{"formula": "Ba3SiI2", "sg": "Fddd", "case": "(010)-oriented surface, thickness t = 6.9 Å", "xc": "DFT-HSE06", "ionization potential (IP) [eV]": 2.8}
{"formula": "ZrSe2", "sg": "P63mc", "case": "2D sheet, 1L", "xc": "r2SCAN+rVV10", "ionization potential (IP) [eV]": 6.0, "measured": "ZrSe2 (P-3m1): ionisation energy 6.12 eV (single crystal, (001) face, photoemission)"}
{"formula": "SnCaSr", "case": "thin film exposing the (110) face, around 11 angstroms thick, outermost calcium swapped out for magnesium", "xc": "DFT (LDA)", "ionization potential (IP) [eV]": 3.6}
{"formula": "Ag2BaSiSe2Te2", "sg": "Fmm2", "case": "(110)-oriented surface, thickness t = 14.5 Å", "xc": "DFT-r2SCAN", "ionization potential (IP) [eV]": 5.1}